Calculated properties

At the HSE06 level, GaO6Sc3 [R-3] shows a computed direct gap E_g^dir of 6.37 eV and a computed E_g^SOC of 6.26 eV.

At the HSEsol level, Cu2KS3 [P21/c] shows a computed direct gap E_g^dir of 1.97 eV, a crystallographic density D_x of 3.22 g/cm³ and an energy above the convex hull of competing phases of 50 meV atom⁻¹.

At the HSE06 level, pyrite-type Se2Zn [Pa-3] shows a computed direct gap E_g^dir of 2.01 eV, a crystallographic density D_x of 5.89 g/cm³ and an energy above the convex hull of competing phases of 137 meV atom⁻¹.

At the r²SCAN0 level, Bi11F36Pb [C2] shows a computed direct gap E_g^dir of 3.45 eV, a crystallographic density D_x of 8.64 g/cm³ and an energy above the convex hull of competing phases of 27 meV atom⁻¹.

In experiments on MgSO4 (Cmcm), the density is 2.93 g/cm³. According to HSEsol, MgSO4 [Cmcm] has a computed direct gap E_g^dir of 7.95 eV, a crystallographic density D_x of 3.06 g/cm³ and an energy above the convex hull of competing phases of -75 meV atom⁻¹.

At the HSE06 level, MgO3Zr [R3c] shows a computed direct gap E_g^dir of 6.46 eV.

Experimentally, GaAs0.5Sb0.5 (alloy, F-43m) has a band gap of 0.81 eV. According to HSE06+D3, chalcopyrite-ordered AsGa2Sb has a computed direct gap E_g^dir of 1.28 eV, a crystallographic density D_x of 5.65 g/cm³ and an energy above the convex hull of competing phases of 17 meV atom⁻¹.

According to HSE06, AsN3Th3 [R3m] has a computed direct gap E_g^dir of 1.61 eV, a crystallographic density D_x of 9.96 g/cm³ and an energy above the convex hull of competing phases of -1 meV atom⁻¹.

At the HSE06 level, wurtzite-derived Mg2N3Sb shows a computed direct gap E_g^dir of 2.77 eV, a computed E_g^SOC of 2.77 eV, a crystallographic density D_x of 4.38 g/cm³ and an energy above the convex hull of competing phases of 43 meV atom⁻¹.

At the HSE06 level, Sr2Sb2O7 [Imma] shows a computed direct gap E_g^dir of 3.67 eV.

According to r2SCAN, InO9V3 [C2/c] has a computed direct gap E_g^dir of 3.09 eV.

At the HSE06 level, LiGeBO4 [I-4] shows a computed direct gap E_g^dir of 7.06 eV and a computed E_g^SOC of 6.78 eV.

At the HSE06 level, Ga2O12Se4Sr [P-1] shows a computed direct gap E_g^dir of 5.84 eV, a computed E_g^SOC of 5.80 eV, a crystallographic density D_x of 4.61 g/cm³ and an energy above the convex hull of competing phases of -10 meV atom⁻¹.

At the HSE06 level, GaGe2LaO7 [P21/c] shows a computed direct gap E_g^dir of 5.13 eV.

According to r²SCANh, AsBePSi [Cc] has a computed direct gap E_g^dir of 1.80 eV, a computed E_g^SOC of 1.75 eV, a crystallographic density D_x of 3.36 g/cm³ and an energy above the convex hull of competing phases of 4 meV atom⁻¹.

Experiment gives Lu2O3 (Ia-3) a band gap of 5.79 eV (optical spectra) and a density of 9.481 g/cm³ (cubic). At the HSE06 level, cubic Lu2O3 shows a computed direct gap E_g^dir of 5.32 eV, a computed E_g^SOC of 5.28 eV, a crystallographic density D_x of 9.42 g/cm³ and an energy above the convex hull of competing phases of -650 meV atom⁻¹.